First-principles data

Q: What does PBE give for Pr2CoC4 [Ibam]?
A: The mean atomic volume is 14.7 Å³ per atom.

Task: estimate the r2SCAN result for Sr2NiTeO6 [I4/m] (+1% strain applied along the [001] axis) (remark: not the ground state).
Answer: a-axis length 5.532 Å, lattice constant c 8.113 Å, density ρ 6.119 g/cc, nearest-neighbor distance averaged over all atoms 2.072 Å, minimum first-shell coordination distance d_min of Sr 2.593 Å and distance from strontium to the furthest atom in its first coordination sphere 2.768 Å
When unstrained Sr2NiTeO6 (monoclinic distorted perovskite, C2/m) is measured, the density is 6.15 g/cm³ (X-ray density, X-ray diffraction).

Q: What does PBE+U give for RuMnO4 [C2/m]?
A: The mean atomic volume is 14.4 Å³ per atom.

Task: estimate the PBEsol result for SnSi2N4 [Imma].
Answer: mean atomic volume 9.9 Å³ per atom

Q: What does SevenNet-0 (machine-learned potential) give for NiZnNI [R3m]?
A: The C11 is 45.92 GPa, the C12 is 71.77 GPa, the C13 is 9.24 GPa, the C33 is 54.68 GPa and the C44 is 3.71 GPa.

Q: What does LDA give for double perovskite Sr2AlSbO6?
A: The mean atomic volume is 11.5 Å³ per atom.

Q: What does GW (G0W0 from PBE) give for SnSi2 [I-4m2] (+1.6% biaxial strain parallel to (110))?
A: The theoretical band gap is 0.60 eV.

Task: estimate the PBE result for ordered In0.25Al0.75As0.25Sb0.75 [R3m].
Answer: heat of formation -0.18 eV/atom

Task: estimate the HSE06@PBE result for Zn2AsBr [P2] (-1.6% biaxial strain parallel to (001)).
Answer: theoretical smallest direct gap 1.216 eV

Q: What does r2SCAN give for AlPO4 [I-4] (-0.75% biaxial strain in the (001) plane)?
A: The a-axis length is 4.960 Å, the lattice constant c is 7.411 Å, the density ρ is 2.222 g/cc, the nearest-neighbor distance averaged over all atoms is 1.563 Å, the minimum first-shell coordination distance d_min of P is 1.527 Å and the distance from phosphorus to the furthest atom in its first coordination sphere is 1.527 Å.
As measured, unstrained AlPO4 (I-4) has a = 4.85, c = 6.6 Å (diffraction). As measured, unstrained AlPO4 (berlinite, hexagonal, P3121) has a density of 2.618 g/cm³ (X-ray).

Task: estimate the PET-MAD-S 1.6 (machine-learned potential) result for orthorhombic ruthenium ditelluride (+3.6% [100] uniaxial strain, lateral dimensions fixed).
Answer: strain-induced change in total energy 13.23 meV atom⁻¹ and axial stress under uniaxial loading (tensile positive) 4.918 GPa

Q: What does PBEsol give for ordered Ge0.5Si0.5O2 [Cmmm] (-1% strain applied along the [001] axis)?
A: The lowest zone-centre optic mode frequency (negative when imaginary) is 171.1 cm-1.

Q: What does PBE give for ordered Ga0.75Al0.25P0.5As0.5 [R3m]?
A: The mean atomic volume is 22.2 Å³ per atom.

Q: What does HSE06@PBE give for an isolated sheet of ordered InTe0.25Se0.25S0.5?
A: The theoretical smallest direct gap is 2.100 eV.

Q: What does PBE+U give for Tl4Fe3CoO8 [P2]?
A: The largest atomic spin magnetic moment is 4.260 Bohr magnetons.

Task: estimate the rigid-ion Morse (force field) result for Mg2GeO4 (magnesium orthogermanate) [Fd-3m] (+2% biaxial strain parallel to (110)).
Answer: mean atomic volume 10.6 Å³ per atom
As measured, unstrained Mg2GeO4 (Fd-3m) has a volume of 10.01 Å³/atom (diffraction).

Task: estimate the vdW-DF2 result for Fe3Co4PtPd4 [Pmm2] (-1.5% biaxial strain in the (010) plane).
Answer: net magnetization 1.43 μB per atom

Q: What does HSE06@PBE give for wurtzite AlN [P63mc] (+1.6% uniaxial strain along [11-20])?
A: The theoretical band gap is 5.41 eV.
Experimentally, unstrained AlN (2H, P63mc) has a band gap of 6.2 eV (300 K).

Task: estimate the RPBE result for HfAs [Fm-3m].
Answer: compression modulus 121 GPa

Task: estimate the WC result for Cu3Co3Ni4 [P4mm].
Answer: net magnetization 0.66 μB per atom

Task: estimate the HSE06 result for AlSb [F-43m].
Answer: theoretical smallest direct gap 2.345 eV
In experiments on it, the smallest direct gap is 2.22 eV (single crystal, 300 K, p-type, electroreflectance).

Q: What does CHGNet 0.3.0+D3(BJ) (machine-learned potential) give for beta-PbO [Pbcm]?
A: The mean atomic volume is 18.9 Å³ per atom.
As measured, it has a volume of 19.08 Å³/atom (diffraction).

Q: What does SevenNet-l3i5+D3(BJ) (machine-learned potential) give for In2S3 [R-3m]?
A: The C44 is 9.67 GPa and the polycrystalline Poisson's ratio ν (Hill average) is 0.307.

Q: What does rSCAN give for YInSc2Al2N6 [C2] (+1.6% uniaxial strain along [010], other dimensions held)?
A: The theoretical band gap is 1.92 eV.

Task: estimate the PBE+U result for Eu7F12Cl2 [P-6].
Answer: net magnetization 2.33 μB per atom

Q: What does r2SCAN give for Fe3N4 [Fd-3m] (remark: doubtful: it includes the strain energy of another functional's geometry)?
A: The heat of formation is 0.16 eV/atom.

Task: estimate the SCAN result for L12 LaPd3 [Pm-3m] (remark: doubtful).
Answer: average DOS within approximately ±0.2 eV of the Fermi level 0.226 states/eV per atom

Task: estimate the r2SCAN result for WN2 (tungsten dinitride) [P-6m2] (+1% strain applied along the [1-100] axis).
Answer: static dielectric constant κ 13.3

Task: estimate the optB88-vdW result for HfGeO4 [I41/a] (+2.25% shear strain between [100] and [001]) (remark: doubtful).
Answer: effective mass of electrons 0.75 m₀

Q: What does r2SCAN give for La2ScAlO6 [I4/m]?
A: The mean atomic volume is 12.0 Å³ per atom.

Task: estimate the PBE+D3(BJ) result for ScVAs3I3 [Pm] (-2.4% biaxial strain in the (001) plane).
Answer: a-axis length 5.472 Å, lattice constant b 3.642 Å, lattice constant c 11.11 Å, density ρ 5.409 g/cc, nearest-neighbor distance averaged over all atoms 2.621 Å and minimum first-shell coordination distance d_min of V 2.576 Å

Q: What does PBE give for Ti3W2VN6 [Amm2]?
A: The heat of formation is -1.04 eV/atom.